Simulation summary

With LDA, we obtain for GaNi3 (Pm-3m) a net magnetic moment of 0.19 μB/atom. In the lab, GaNi3 (Pm-3m) shows a saturation moment per atom of 0.029 μB (doped with 0.1 at.% Fe; printed per Fe atom, magnetization). With LDA, we obtain for the manganese gallium aluminum germanide Mn<sub>2</sub>GaAl<sub>2</sub>Ge (P4mm, tetragonal) ((001) in-plane biaxial strain of -1.6%) a net magnetic moment of 0.67 μB/atom. Calculations on the vanadium thallium oxide V<sub>3</sub>TlO<sub>7</sub> (P2<sub>1</sub>/m, monoclinic) with PBE+U yield a net magnetic moment of 0.18 μB/atom. Calculations on the Zr-Fe-Ga compound Zr<sub>2</sub>Fe<sub>3</sub>Ga (P6<sub>3</sub>/mmc, hexagonal) ((10-10) in-plane biaxial strain of +1.6%) with PBEsol yield a net magnetic moment of 0.60 μB/atom. With WC, we obtain for the Ni-Pt compound NiPt (R-3m, rhombohedral) (lattice fixed to that of NiFe) a net magnetic moment of 0.41 μB/atom. In the lab, unstrained NiPt (disordered, Fm-3m) shows a saturation moment per atom of 0.25 μB (disordered, vibrating sample magnetometer). With PBE, we obtain for CoPdCuIn (F-43m) (at 4 GPa) a net magnetic moment of 0.37 μB/atom. Calculations on Ir2Co3 (Immm) (-0.75% biaxial strain in the (001) plane) with r²SCAN yield a net magnetic moment of 1.23 μB/atom. With PBEsol, we obtain for the titanium copper oxide TiCu<sub>3</sub>O<sub>4</sub> (P2/m, monoclinic) (at 3 GPa) a net magnetic moment of 0.12 μB/atom. With PBE, we obtain for the manganese nickel phosphide MnNiP (P-62m, hexagonal) ((0001) in-plane biaxial strain of -0.8%) a net magnetic moment of 0.78 μB/atom. Calculations on the manganese tantalum silicide Mn<sub>2</sub>TaSi<sub>2</sub> (Pbcm, orthorhombic) with PBE yield a net magnetic moment of 0.00 μB/atom. With rVV10, we obtain for Mg14CuMnO16 (P4/mmm) (-2.4% biaxial strain in the (001) plane, other dimensions held) (remark: doubtful) a net magnetic moment of 0.15 μB/atom. With PBE+U, we obtain for the magnesium cobalt oxide MgCo<sub>4</sub>O<sub>5</sub> (P3m1, trigonal) a net magnetic moment of 0.00 μB/atom. Calculations on the Ni-Rh-Co compound Ni<sub>2</sub>RhCo (Fm-3m, cubic) with PBEsol yield a net magnetic moment of 0.92 μB/atom. With PBE, we obtain for the tungsten vanadium oxide WVO<sub>4</sub> (I-4m2, tetragonal) a net magnetic moment of 0.43 μB/atom. Calculations on the magnesium platinum manganese oxide MgPtMnO<sub>4</sub> (Imma, orthorhombic) (ferromagnetic order) with PBEsol yield a net magnetic moment of 0.43 μB/atom. Calculations on L12 PtFe<sub>3</sub> with PBEsol yield a net magnetic moment of 2.03 μB/atom. Measurements on PtFe3 (Pm-3m) find a saturation moment per atom of 2.2 μB (Cu3Au (L1_2) type, ordered, extrapolated to 0 K, magnetization). Calculations on the Ti-Ni compound TiNi (P-6m2, hexagonal) (lattice fixed to that of TiCu) with PBEsol yield a net magnetic moment of 0.00 μB/atom. Calculations on MnAu2 (I4/mmm) with AM05 yield a net magnetic moment of 1.35 μB/atom. As measured, MnAu2 (I4/mmm) has a saturation moment per atom of 1.13 μB (tetragonal, in a saturating field, field-induced ferromagnetic state, fields up to 300 kOe, pulsed-field magnetization). Calculations on the Mo-Co compound MoCo<sub>2</sub> (Fd-3m, cubic) with r²SCAN yield a net magnetic moment of 1.32 μB/atom. With revTPSS, we obtain for L12 PtNi<sub>3</sub> (Pm-3m, cubic) a net magnetic moment of 0.64 μB/atom. Experiment gives it a saturation moment per atom of 0.415 μB (Cu3Au type, 0 K, ordered state). With LDA, we obtain for the manganese sulfide MnS (P6<sub>3</sub>/mmc, hexagonal) (at 9 GPa) a net magnetic moment of 0.00 μB/atom. Calculations on the Ir-Rh-Co compound IrRhCo<sub>2</sub> (Cm, monoclinic) with TPSS yield a net magnetic moment of 0.71 μB/atom. With r²SCAN, we obtain for CoMg<sub>3</sub>Si<sub>2</sub>O<sub>8</sub> (Pmc2<sub>1</sub>, orthorhombic) a net magnetic moment of 0.21 μB/atom. With SCAN, we obtain for the lead calcium ruthenium oxide PbCaRu<sub>2</sub>O<sub>6</sub> (I-42m, tetragonal) a net magnetic moment of 0.07 μB/atom. Calculations on Cr4AlSnC2 (P-6m2) (+2.4% biaxial strain in the (0001) plane, other dimensions held) with revTPSS (remark: doubtful) yield a net magnetic moment of 0.12 μB/atom. With PBE+U, we obtain for the sodium manganese oxide NaMnO<sub>2</sub> (P-1, triclinic) (uniaxial strain ε = -0.5% along [001]) a net magnetic moment of 0.00 μB/atom. With LDA, we obtain for the Mn-Pt-Pd-Ni compound Mn<sub>2</sub>PtPdNi<sub>4</sub> (Pmmm, orthorhombic) a net magnetic moment of 1.10 μB/atom. Calculations on SbCoNi2O6 (R3) with r²SCAN yield a net magnetic moment of 0.00 μB/atom. With TPSS, we obtain for Sr2ZrRuO6 (I4/m) (+4.5% biaxial strain in the (001) plane) a net magnetic moment of 0.20 μB/atom. Calculations on LaCo2As2 (I4/mmm) with PBEsol yield a net magnetic moment of 0.33 μB/atom. Experimentally, it has a saturation moment per atom of 0.2 μB (single crystal, 2 K, magnetization against field). Calculations on Pd4FePt3 (I4/mmm) with PBE yield a net magnetic moment of 0.62 μB/atom. Calculations on MnLaGe<sub>2</sub>O<sub>7</sub> (Cmme, orthorhombic) with PBE+U yield a net magnetic moment of 0.00 μB/atom.